Simulation summary

Formula & Symmetry & System & Functional & Volume [Å³/atom] & measured \\
\hline
MgSeO3·3H2O & P2_13, #198 & - & r2SCAN & 10.1 & - \\
ZrMo2 Laves phase & - & - & r2SCAN & 18.2 & volume = 18.20 Å³/atom (diffraction) \\
CoNi2Cu4 & R-3m, #166 & - & r2SCAN & 11.1 & - \\
InAs3O9 & P-6c2, #188 & - & r2SCAN & 17.1 & - \\
Yb6Nb13C18 & R-3, #148 & - & r2SCAN & 12.4 & - \\
Bi2MgO4 & C2/m, #12 & - & r2SCAN & 15.0 & - \\
CsZr3CoP2Se2 & P3m1, #156 & spin-paired calculation & r2SCAN & 21.2 & - \\
CsRbS & Pnma, #62 & - & rev-vdW-DF2 & 36.6 & - \\
W4IrC3 & P-6m2, #187 & - & r2SCAN & 11.6 & - \\
Tl4Y7UCl28 & P1, #1 & - & r²SCAN+rVV10 & 27.4 & - \\
Rh2ZnAl & Fm-3m, #225 & - & r2SCAN & 13.2 & - \\
Pd4VMo7N6 & R3m & - & r2SCAN & 11.6 & - \\
HfBe2C2 & P-3m1, #164 & - & HSE06 & 9.1 & - \\
VO & Pmmn & - & r²SCAN+U & 10.0 & VO (Fm-3m): volume = 8.57 Å³/atom (diffraction) \\
Cu4Mg3TeO8 & R-3m & - & r²SCAN+rVV10 & 11.6 & - \\
anilite Cu7S4 & - & - & r²SCAN+rVV10 & 15.0 & volume = 15.48 Å³/atom (diffraction) \\